| Crystal | Symmetry | System | Functional | Remark | Result | measured |
|---|---|---|---|---|---|---|
| TlCu2TaTe4 | Ama2, #40 | temperature: 600, bands: hse06, doping: 21 | Boltzmann transport with scattering in proportion to the density of states (r²SCAN's bands fitted to HSE06's, with spin-orbit coupling) | - | Seebeck coefficient with 10²¹ electrons per cm³ at 600 K, with scattering in proportion to the density of states -28 μV/K; Seebeck coefficient with 10²¹ holes per cm³ at 600 K, with scattering in proportion to the density of states 22 μV/K | - |
| Ti2PoO6 | P-1, #2 | - | r²SCANh | - | static dielectric constant 47.9 | - |
| rutile titanium dioxide | P42/mnm, #136 | (110)-oriented surface | DFT-r2SCAN | - | ionization energy 7.60 eV | ionisation energy 8.2 eV ((110) face) |
| chromium(II) fluoride | P42/mnm, #136 | temperature: 300 | Boltzmann equation in PET-OMat, on a structure that the potential relaxed and DFT didn't | without scattering by spins | mean lattice thermal conductivity at 300 K by the Boltzmann equation in a learned potential 7.09 W/(m K); lattice thermal conductivity in its best direction at 300 K by the Boltzmann equation in a learned potential 16.07 W/(m K); lattice thermal conductivity in its worst direction at 300 K by the Boltzmann equation in a learned potential 2.61 W/(m K); ratio of the best direction's lattice thermal conductivity to the worst's at 300 K by the Boltzmann equation in a learned potential 6.16; mean lattice thermal conductivity with one isotope of each element at 300 K by the Boltzmann equation in a learned potential 7.11 W/(m K); lattice thermal conductivity along a at 300 K by the Boltzmann equation in a learned potential 2.61 W/(m K) | - |
| MgSb2 | P21/c, #14 | - | DFT-HSE06 | - | calculated band gap 0.98 eV | - |
| NH4K3Na3Tl3Be4InAlF22 | P1, #1 | - | r²SCAN+rVV10 | - | density 4.34 g/cm³; energy above competing phases 16 meV/atom; cohesive energy 4.44 eV/atom | - |
| orthorhombic tin selenide | Pnma, #62 | (011)-oriented surface | r²SCAN+rVV10 | - | surface energy 0.38 J/m2 | - |
| vanadium monoxide | Pmmn, #59 | temperature: 300 | r²SCAN+U | without scattering by spins | lattice thermal conductivity in its best direction at 300 K by the Boltzmann equation in r2SCAN+U 70.02 W/(m K); mean lattice thermal conductivity with one isotope of each element at 300 K by the Boltzmann equation in r2SCAN+U 59.81 W/(m K); lattice thermal conductivity along a at 300 K by the Boltzmann equation in r2SCAN+U 70.02 W/(m K); lattice thermal conductivity along b at 300 K by the Boltzmann equation in r2SCAN+U 57.47 W/(m K); lattice thermal conductivity along c at 300 K by the Boltzmann equation in r2SCAN+U 51.81 W/(m K) | - |
| C15 ZrCr2 | - | (111)-oriented surface, no spin | DFT-PBEsol | - | surface energy 3.02 J/m2 | - |
| marcasite-type ruthenium diarsenide | - | temperature: 300, bands: hse06, carriers: electrons, doping: 19 | phonons at Γ and the response to a field (r²SCAN) | - | static permittivity, as AMSET was given it 31.7; polar phonon's effective energy 36 meV | - |
| cadmium aluminate | R-3, #148 | wavelength: 213, thickness: 1000, diameter: 30, bias: 2, gap: HSE06, bands: semilocal | AMSET (on r²SCAN's bands) | - | mobility of electrons in the photodiode 54.1 cm²/(V s); mobility of holes in the photodiode 0.7 cm²/(V s) | - |
| ordered Sn0.5Si0.5Te | Cm, #8 | - | r²SCAN+rVV10 | - | bulk modulus 36 GPa | - |
| ScTeI | Pmmn, #59 | - | DFT-HSE06 | - | least vertical distance from the electrons' band to the next, near its edge, in HSE06, up to 5 eV 0.00 eV; limited density-of-states mass of the electrons in HSE06 0.79 mₑ | - |
| cadmium telluride | R3m, #160 | - | an independent-particle absorption spectrum (r²SCAN, shifted to HSE06+D3's gap) | - | calculated height of the onset of absorption above the band gap 0.05 eV | - |
| Na2Sn2S3 | Cm | (021) surface | DFT-r2SCAN | - | surface energy 0.36 J/m2 | - |
| Ge4CO6 | F-43m, #216 | - | DFT-r2SCAN | - | net magnetic moment 0.00 μB/atom | - |
| Be2SiC2 | P-4m2, #115 | (101)-oriented surface | DFT-r2SCAN | may be polar | surface energy 2.21 J/m2 | - |
| Co3Mn7O11 | P21 | - | r²SCAN+U | - | formation energy -1.70 eV/atom | - |
| Mn2HfO6 | P-31m, #162 | - | r²SCAN+U | - | formation energy -2.53 eV/atom | - |
| Cd2ZnGaSi2As5Se | P1, #1 | - | HSEsol | - | net magnetic moment 0.00 μB/atom | - |
| Au2SbAsTe2 | Cc, #9 | - | r²SCAN+rVV10 | - | volume 26.0 Å³/atom | - |
| Sr3La2Al2O7(O2)2 | C2/c, #15 | - | DFT-r2SCAN | - | volume 13.0 Å³/atom | - |
| AgCuVO4 | Pnma, #62 | temperature: 300 | r²SCAN+U | without scattering by spins | lattice thermal conductivity in its best direction at 300 K by the Boltzmann equation in r2SCAN+U 1.62 W/(m K); mean lattice thermal conductivity with one isotope of each element at 300 K by the Boltzmann equation in r2SCAN+U 1.52 W/(m K); lattice thermal conductivity along a at 300 K by the Boltzmann equation in r2SCAN+U 1.58 W/(m K); lattice thermal conductivity along b at 300 K by the Boltzmann equation in r2SCAN+U 1.62 W/(m K); lattice thermal conductivity along c at 300 K by the Boltzmann equation in r2SCAN+U 1.32 W/(m K) | - |
| Zn2GeAs5 | I-42m, #121 | - | DFT-r2SCAN | - | volume 23.2 Å³/atom | - |